First-principles data

Calculations on chalcopyrite CGSe (I-42d, tetragonal) with GGA-PBEsol yield a volume of 21.5 Å³/atom. In experiments on it, the volume is 21.76 Å³/atom (293 K, diffraction).
Calculations on NiSi (nickel monosilicide) (Pmmn, orthorhombic) (under uniaxial strain of -1.5% in the [001] direction) with GGA-PBEsol yield a volume of 11.3 Å³/atom. Experimentally, unstrained NiSi (Pnma) has a volume of 12.15 Å³/atom (diffraction).